Computed values

compound; space group; system; functional; calculated band gap [eV]; experiment
C3H3FN2O3; P21/m, monoclinic; -; HSE06+D3(BJ); 4.7; -
Hg8Ge; I4/mmm; on the lattice of Au8Ge; HSE; 0.0; -
AgGa5; I4/mcm, tetragonal; -; HSE; 0.0; -
PbTe; Cmcm, orthorhombic; -; HSE; 0.3; PbTe (rock salt, Fm-3m): band gap = 0.19 eV (4 K, earlier experiment)
SnPb2TeO4Br2; Amm2, orthorhombic; -; HSE; 2.3; -
SrMg5P4; P-3m1; +1.5% shear strain between [11-20] and [0001]; HSE; 1.9; -
KBe4As3; P4/mmm, tetragonal; -; PBEsol+D3(BJ); 0.5; -
Sc3Cu4; I4/mmm, tetragonal; +1.6% (001) biaxial strain, out-of-plane dimension fixed; HSE; 0.0; -
In4AlN4As; R3m, rhombohedral; +1.2% uniaxial deformation along [0001]; HSE; 0.0; -
Ca2SnO4; Pbam, orthorhombic; (100) biaxial strain, ε = +3%; sX-LDA; 3.9; unstrained Ca2SnO4 (Pbam): band gap = 5.05 eV
TiTa2NiAl8; Pmm2, orthorhombic; -; GGA-PBEsol; 0.0; -
perfluoronaphthalene (C10F8); -; -; HSE06+D3; 4.1; -
Na2CuF4; P21/c; -1.2% biaxial strain in the (010) plane; HSE; 4.9; -
Tl2MnSnTe4; I-42m, tetragonal; -; PBEsol+DMFT; 0.9; -
Pb2Zn2S3Te; Amm2; at 3 GPa; HSE; 0.7; -
NaBiS2; I41/amd; +1% uniaxial strain along [110]; LDA (VWN); 0.7; NaBiS2 (alloy, Fm-3m): band gap = 1.4 eV (nanostructure, optical absorption)
CTe2; Pbcn, orthorhombic; at p = 0.5 GPa; MS1; 0.7; -
V3MoC4; P4/mmm; -; HSE; 0.0; -
Sn2HfPbO6; P4mm, tetragonal; -; HSE; 2.8; -
BeAl2SiN4; I-42m, tetragonal; -; HSE; 4.7; -
Cd6Si2NF; Fm-3m; on the lattice of Ca6Si2NF; PBEsol+U; 0.0; -
Sc3ZnS; Cmcm, orthorhombic; -; DFT-LDA; 0.0; -
Ru2Nb2C3; C2/m, monoclinic; using the Cr2Nb2C3 cell parameters; LDA (VWN); 0.0; -
TiSnTaS6; P3m1; +0.5% uniaxial strain along [11-20]; HSE06+D3(BJ); 0.0; -
C4H8N2O2Se; P-1, triclinic; at p = 3 GPa; HSE06+D3; 3.1; -
LaAgAuGa2; P4/nmm, tetragonal; -; r2SCAN+rVV10; 0.0; -
Au3Sn4; C2/m, monoclinic; -; HSE; 0.0; -
PbCdZn2Se4; P3m1; -; SCAN; 1.1; -
MnSn4; Fmmm, orthorhombic; -; r²SCAN; 0.0; -
RuI3; P63/mcm, hexagonal; -; HSE06+D3(BJ); 0.0; -
Ti; R-3m, rhombohedral; -; r²SCAN; 0.0; Ti (hexagonal): band gap = 0 eV (a metal, no gap)
Zr2CoPdSi2; C2/m, monoclinic; -; HSE; 0.0; -